Computed values

CdGa4Bi4S (space group R3m), (010) surface, 6.6 Å film; HISS; calculated smallest direct gap 1.087 eV
orthorhombic rubidium mercury indium telluride RbHg2InTe4 (space group I222); DFT-PBEsol; transverse speed of sound in a polycrystal 1.109 km/s; elastic Debye temperature 110.3 K
FeGeO3 clinopyroxene (space group C2/c), (110) surface, 13.0 Å film; DFT-PBEsol; work function 4.60 eV
orthorhombic dicalcium cuprate (space group Immm), In_Cu, 1 in 5; vdW-DF3-opt1; density of states within about 0.4 eV of the Fermi level 0.167 states/eV per atom
orthorhombic Ag2 Cd1 Ge1 S4 (space group Pmn21), Bi_Cd, 1 in 4; DFT-r2SCAN; substitution energy 2.05 eV
monoclinic C1 S1 Sc6 Zn2 (space group C2/m); DFT-PBEsol; volume 18.4 Å³ per atom
SrAuZn2Ga (space group I4mm), neutral Au-on-Zn antisite, 25-atom cell, from the pure elements; SevenNet-l3i5 (machine-learned potential); defect formation energy -0.34 eV
C15 TiCr2, Be_Cr, 1 in 16; DFT-PBEsol; substitution energy 0.66 eV
rubidium calcium antimonide RbCaSb, film, in (100) orientation,, about 11 Å thick; HSEsol; ionization potential 3.61 eV
Mo3Sb7 (space group Im-3m); DFT-r2SCAN; lattice constant a 9.620 Å [experimental value: a = 9.568 Å (polycrystal, diffraction)]
orthorhombic Al1 As5 B1 Ga3 (space group Imm2); DFT-r2SCAN; energy of formation -0.30 eV per atom
trigonal Hf3 S4 Te2 (space group P-3m1), neutral V_S (site 2 of 2), 36-atom cell, from the pure elements; DFT (LDA) (remark: doubtful: it includes the strain energy of another functional's geometry); defect formation energy 4.52 eV
tetragonal Ge2 Se5 Sn6 Te3 (space group I4/mmm); DFT (LDA) (remark: doubtful: it includes the strain energy of another functional's geometry); energy of mixing from Sn3GeTe4 and Sn3GeSe4 in the P4/mmm structure 14.22 meV/atom
MgLa2Sn8 (space group Cmmm), Sb substituting for Sn (site 2 of 3), 1 in 24; DFT-r2SCAN; density of states within about 0.4 eV of the Fermi level 0.519 states/eV per atom
trigonal I1 O6 Pt1 Rb1 (space group P312); DFT-r2SCAN; calculated band gap 2.57 eV
monoclinic potassium zinc telluride K2ZnTe2 (space group C2/c), neutral K_i, 30-atom cell, from the pure elements; DFT-r2SCAN; defect formation energy 1.10 eV